Simulation summary

Ge2MnPd (space group No. 36) was studied in DFT-r2SCAN (remark: the magnetic order is undecided), where its total magnetic moment per atom equals 0.93 μB per atom.
Within r²SCAN+rVV10, Ag2Cl7Sc (space group No. 123) is found to have a total magnetic moment per atom of 0.00 μB per atom.
Within r²SCAN+rVV10, Ba2CrHg6O24Ru4Sc3 (space group No. 148) is found to have a total magnetic moment per atom of 0.07 μB per atom.
CoN4Sc2V (space group No. 2) was studied in DFT-HSE06 (remark: the magnetic order is undecided), where its total magnetic moment per atom equals 0.00 μB per atom.
Within r²SCAN+U, CoMn2O5 (space group No. 4) is found to have a total magnetic moment per atom of 0.38 μB per atom.
Fe12H2K4O21 (space group No. 12) was studied in r²SCAN+U, where its total magnetic moment per atom equals 0.00 μB per atom.
Within DFT-r2SCAN, AlFeGaN4Sc (space group No. 164) is found to have a total magnetic moment per atom of 0.00 μB per atom.
GeInSe (space group No. 166) was studied in r²SCAN+rVV10, where its total magnetic moment per atom equals 0.00 μB per atom.
Within r²SCAN+rVV10, AsBi3Cr (space group No. 2) is found to have a total magnetic moment per atom of 0.00 μB per atom.
AsMg3P2Y (space group No. 194) was studied in r²SCAN+rVV10, where its total magnetic moment per atom equals 0.00 μB per atom.
Within r²SCAN+U+rVV10, Br2Fe (space group No. 58) is found to have a total magnetic moment per atom of 0.00 μB per atom. Experimentally, Br2Fe (P-3m1) has a saturation moment per atom of 1.416 μB (in a saturating field, 4.2 K, magnetization above the metamagnetic transition at 3.15 T).
Within DFT-r2SCAN, Ga4N5Y (space group No. 160) is found to have a total magnetic moment per atom of 0.00 μB per atom.
SrS2 (space group I4/mcm) was studied in DFT-r2SCAN, where its total magnetic moment per atom equals 0.00 μB per atom.
Within DFT-r2SCAN, PaNiAg4 (space group Cmcm) (remark: the magnetic order is undecided) is found to have a total magnetic moment per atom of 0.01 μB per atom.
Within DFT-r2SCAN, Mo2N (space group No. 227) is found to have a total magnetic moment per atom of 0.00 μB per atom.
B2BeCN4 (space group No. 121) was studied in DFT-r2SCAN, where its total magnetic moment per atom equals 0.00 μB per atom.
CdMn2O6U (space group No. 146) was studied in r²SCAN+U+rVV10, where its total magnetic moment per atom equals 0.00 μB per atom.
Within DFT-r2SCAN, Ni3Bi2S2 (space group C2/m) is found to have a total magnetic moment per atom of 0.00 μB per atom.
Within r²SCAN+rVV10, Al2GeSb2 (space group No. 194) is found to have a total magnetic moment per atom of 0.00 μB per atom.
Within r²SCAN+rVV10, MnP2SZr (space group No. 139) is found to have a total magnetic moment per atom of 0.00 μB per atom.
Within r²SCAN+rVV10, Co3NiS4 (space group No. 111) (remark: the magnetic order is undecided) is found to have a total magnetic moment per atom of 0.00 μB per atom.
Ge3SiTe5 (space group P-3) was studied in DFT-r2SCAN, where its total magnetic moment per atom equals 0.00 μB per atom.
O3SrTc (space group No. 62) was studied in DFT-PBEsol, where its total magnetic moment per atom equals 0.00 μB per atom.
O8Ti3W (space group No. 6) was studied in r²SCAN+U, where its total magnetic moment per atom equals 0.00 μB per atom.